Computed values

Within HSE06 hybrid DFT, Rb2AuCl [P4/mmm] is found to have a calculated band gap of 1.80 eV.
Within HSE06 hybrid DFT, BiGe$_{2}$SbSe$_{5}$ [Cm] (uniaxial strain ε = -0.5% along [100]) is found to have a volume of 27.4 Å³/atom.
Within AM05, AgGaSc$_{2}$ [Fm$\bar{3}$m] is found to have an energy of formation of -0.48 eV/atom.
Pb3CdS2Se2 [R3m] was studied in DFT (PBEsol), where its elastic constant C13 equals 48.36 GPa, its elastic constant C33 equals 85.98 GPa, its elastic constant C44 equals 33.10 GPa, its Poisson's ratio (Hill average) equals 0.323, its longitudinal speed of sound in a polycrystal equals 3.474 km/s and its transverse speed of sound in a polycrystal equals 1.778 km/s.
Within MACE-MPA-0 (machine-learned potential), TaNb3C3 [R3m] (remark: without LO-TO splitting) is found to have a top optical phonon of 622 cm-1.
Within r2SCAN meta-GGA, Mo2SiGe3 [C2] is found to have a density of states within about 0.2 eV of the Fermi level of 0.181 states/eV per atom, a Drude plasma energy (mean over directions) of 1.546 eV and a resistivity times mean free path, ρλ (mean over directions) of 71.92 10⁻¹⁶ Ω m².
CrW$_{3}$ [Cmmm] was studied in HSE06 hybrid DFT (remark: without LO-TO splitting), where its top optical phonon equals 306 cm-1.
Within WC, Mo$_{4}$W$_{5}$ [I4/mmm] (at 10 GPa) is found to have a density of states within about 0.2 eV of the Fermi level of 0.515 states/eV per atom.
Within HSE06 hybrid DFT, SrPbF6 [R-3] is found to have a calculated band gap of 5.04 eV.
Hg$_{4}$PbS$_{4}$Sn$_{3}$ [P3m1] was studied in DFT (PBEsol), where its volume equals 25.3 Å³/atom.
Within HSE06 hybrid DFT, S$_{3}$Sb$_{4}$SeTe$_{4}$ [P1] (remark: doubtful: this method may have relaxed the cell to another structure than the given one) is found to have a mean electron mass of 0.36 m_e.
Cl$_{4}$Cs$_{3}$Tl [I4/mmm] was studied in DFT (PBEsol), where its mean electronic relative permittivity equals 2.900, its long-wavelength refractive index (mean over directions) equals 1.703 and its birefringence (extraordinary less ordinary index) equals -0.004.
KGaH2 [Cmcm] was studied in PET-OMAD-S (machine-learned potential), where its lowest optical phonon at the zone centre (negative if imaginary) equals 90.59 cm⁻¹.
BiMgRb [P4/nmm] was studied in r2SCAN meta-GGA (remark: without LO-TO splitting), where its top optical phonon equals 245 cm-1.
Within r2SCAN meta-GGA, O$_{6}$PbSnSr$_{2}$ [P2$_{1}$/c] (at 12 GPa) (remark: without LO-TO splitting) is found to have a top optical phonon of 756 cm-1.
Within BEEF-vdW, TaMnRh2 [P4/mmm] is found to have a density of states within about 0.2 eV of the Fermi level of 0.831 states/eV per atom, a mean Fermi velocity of 3.440 10⁵ m/s, a spin polarisation near the Fermi level of -32.12 % and a largest spin moment on one atom of 3.337 μB.
Ca$_{4}$Cd [I4/m] was studied in HSE06 hybrid DFT, where its elastic constant C33 equals 41.14 GPa, its elastic constant C44 equals 15.83 GPa, its Poisson's ratio (Hill average) equals 0.306, its longitudinal speed of sound in a polycrystal equals 3.677 km/s, its transverse speed of sound in a polycrystal equals 1.942 km/s and its elastic Debye temperature equals 192.3 K.
Within DFT (PBEsol), C$_{4}$CaS$_{4}$ [I4$_{1}$/amd] (remark: doubtful) is found to have a mean electron mass of 0.88 m_e.
Hg5S2Se2Te [I-4m2] was studied in HSE06 hybrid DFT, where its energy of formation equals -0.27 eV/atom.
Within HSE06 hybrid DFT, ordered Mg$_{0.5}$Zn$_{1.5}$Pd [P6/mmm] is found to have a volume of 16.4 Å³/atom.
Fe2BC [Amm2] was studied in r²SCAN+rVV10, where its energy of formation equals 0.15 eV/atom.
Within r2SCAN meta-GGA, WRuN [C2/m] is found to have a mean distance from the Ru site to its 3 nearest neighbours of 2.174 Å.
Within DFT (PBEsol), Al$_{4}$NSb$_{3}$ [I$\bar{4}$2m] (uniaxial strain ε = +3% along [110]) is found to have a volume of 22.9 Å³/atom.
Within DFT (PBEsol), CdMg$_{2}$Te$_{4}$Zn [P$\bar{4}$m2] is found to have a volume of 32.2 Å³/atom.
Within mBEEF, ScIn3Se6 [R3m] is found to have a mean electron mass of 0.33 m_e.
Within SOGGA11, CoFe$_{2}$Si [I$\bar{4}$m2] is found to have a net moment of 1.23 μB/atom. Experiment gives CoFe2Si (F-43m) a saturation moment per atom of 1.22 μB (polycrystal, 5 K, SQUID magnetometry at 5 T).
CMoNTa [Imm2] was studied in HSE06 hybrid DFT, where its calculated band gap equals 0.00 eV.
Within EAM (force field), Au$_{2}$Pd$_{3}$Ti [Cmmm] is found to have a lowest optical phonon at the zone centre (negative if imaginary) of 82.83 cm⁻¹.
WMn2 [Fd-3m] was studied in r2SCAN meta-GGA (remark: without LO-TO splitting), where its top optical phonon equals 285 cm-1.
Ca$_{2}$SrTe$_{3}$ [P$\bar{3}$m1] was studied in OFR2, where its volume equals 32.9 Å³/atom.
C$_{4}$O$_{4}$Os [Ibam] was studied in rVV10, where its volume equals 15.6 Å³/atom. Experimentally, C4O4Os (P21/c) has a volume of 15.84 Å³/atom (diffraction).
Within r2SCAN meta-GGA, Rb2AlF6 [P-3m1] (on the lattice of K2AlF6) is found to have a density of states within about 0.2 eV of the Fermi level of 1.541 states/eV per atom.